First-principles data

compound, symmetry, method, remark, result, measured
Bi₂Si₂O₇, P2₁/m, DFT (r2SCAN), -, mass density 6.34 g/cm³; formation energy ΔE_cp relative to the most competing phases 49 meV atom⁻¹; cohesive energy per atom 5.32 eV/atom, -
USb₂O₆, C2/m, DFT (PBE), -, mass density 6.53 g/cm³; formation energy ΔE_cp relative to the most competing phases -3 meV atom⁻¹; cohesive energy per atom 5.46 eV/atom, -
NaSnAs, P6₃mc, DFT (r2SCAN), -, theoretical band gap 0.99 eV, "band gap = 0.65 eV (powder, diffuse reflectance)"
Co₅Ru₃P₄, Pm, DFT (r2SCAN), -, mass density 8.78 g/cm³; cohesive energy per atom 5.14 eV/atom; Fermi-level density of states 0.463 per eV per atom, -
ε-FeO(OH), Pmn21, r2SCAN+U, -, formation enthalpy -1.48 eV/atom, "FeO(OH) (goethite (α), Pnma): formation enthalpy = -559.3 kJ/mol (298 K)"
Ca2Al2O5, Ima2, DFT (r2SCAN), -, mass density 3.50 g/cm³; formation energy ΔE_cp relative to the most competing phases -2 meV atom⁻¹; cohesive energy per atom 6.15 eV/atom, density = 3.481 g/cm³ (X-ray density)
Li₃Ni₄SnO₈, C2/m, DFT (r2SCAN), -, mean atomic volume 9.1 Å^3/atom, -
Ni₄AlSi, P2₁/m, DFT (r2SCAN), -, magnetic moment per atom 0.00 μB per atom, -
Rb₂Os₃O₁₃, C2, DFT (r2SCAN), -, theoretical band gap 1.64 eV, -
Li2NiPb, F-43m, DFT (r2SCAN), -, formation enthalpy -0.20 eV/atom, -
K2NaFeF6, Fm-3m, DFT (PBE), -, formation enthalpy -2.62 eV/atom, -
C15 ScAl₂, Fd3̄m, DFT (r2SCAN), -, mass density 3.05 g/cm³; formation energy ΔE_cp relative to the most competing phases -50 meV atom⁻¹; cohesive energy per atom 4.27 eV/atom; Fermi-level density of states 0.57 per eV per atom, density = 3.017 g/cm³ (X-ray density)
Li₄Fe₃VO₈, R3̄m, r2SCAN+U, -, magnetic moment per atom 0.81 μB per atom, -
Li3FeSiO5, P1, PBE+U, -, mean atomic volume 8.3 Å^3/atom, -
CrTiTaO₆, Cm, DFT (r2SCAN), -, formation enthalpy -2.99 eV/atom, -
BaAg₂SiSe₄, I4̄2m, r2SCAN+rVV10, -, mass density 5.63 g/cm³; formation energy ΔE_cp relative to the most competing phases -10 meV atom⁻¹; cohesive energy per atom 3.94 eV/atom, "density = 5.631 g/cm³ (tetragonal, calculated from X-ray cell)"
Ge₂HS₄Br, P1, hybrid DFT (HSE06), -, theoretical band gap 3.86 eV, -
AlTaO4, Pnc2, DFT (r2SCAN), -, formation enthalpy -3.17 eV/atom, -
Li2MnSiO4, P1, r2SCAN+U, -, formation energy ΔE_cp relative to the most competing phases 19 meV atom⁻¹, -
KYbSi₂O₆, C2/c, the learned potential PET-OMATPES, -, MLIP energy of the lowest competing structure found relative to the crystal (both relaxed with the same MLIP) 57 meV atom⁻¹, -
NaF, I4₁md, r2SCAN+rVV10, -, modulus of rigidity 30 GPa; Young modulus 77 GPa, "NaF (Fm-3m): Young's modulus = 76 GPa; NaF (cubic, Fm-3m): shear modulus = 31 GPa (polycrystal, 293 K)"
RbYS₂, P4/nmm, r2SCAN+rVV10, -, mean atomic volume 26.9 Å^3/atom, "RbYS2 (R-3m): volume = 26.95 Å³/atom (302 K, diffraction)"
ZrCoRhSn, F4̄3m, DFT (r2SCAN), -, mean atomic volume 16.5 Å^3/atom, -
Rb₂CoO₃, Cmcm, r2SCAN+rVV10, -, site magnetic moment (max.) 1.93 μ_B; J_s 0.00 T; energy by which FM order is favored over the best competing order -27 meV per magnetic atom, -
NaRhSe, P4/nmm, "the learned potential PET-MAD, at its own relaxed structure and not DFT's", -, V_0 (MLIP-relaxed structure) 18.97 Å^3/atom; MLFF-predicted E_form after MLFF relaxation -0.551 eV/atom; MLIP energy above competing phases (MLIP-relaxed structures) 250 meV atom⁻¹, -
RaGa₂Te₄, I4̄, r2SCAN+rVV10, -, mass density 5.49 g/cm³; formation energy ΔE_cp relative to the most competing phases 64 meV atom⁻¹; cohesive energy per atom 3.38 eV/atom, -
Na5BiS4, Immm, r2SCAN+rVV10, -, mass density 3.11 g/cm³; formation energy ΔE_cp relative to the most competing phases 59 meV atom⁻¹; cohesive energy per atom 3.12 eV/atom, -
Al₅CrO₆(OH)₆, P2₁/m, r2SCAN+U, the magnetic order is undecided, site magnetic moment (max.) 2.41 μ_B; J_s 0.00 T; energy by which FM order is favored over the best competing order -1 meV per magnetic atom, -
CaGa₂Se₄, Cccm, r2SCAN+rVV10, -, mean atomic volume 24.9 Å^3/atom, CaGa2Se4 (Fddd): volume = 25.00 Å³/atom (diffraction)
KPF₆, P6₃/m, hybrid DFT (HSE06), -, theoretical smallest direct gap 9.93 eV, -
NaTl₃Cl₄, I4̄3m, r2SCAN+rVV10, -, modulus of rigidity 3 GPa; Young modulus 9 GPa, -
OsP₄H₄, C2/m, DFT (r2SCAN), -, magnetic moment per atom 0.00 μB per atom, -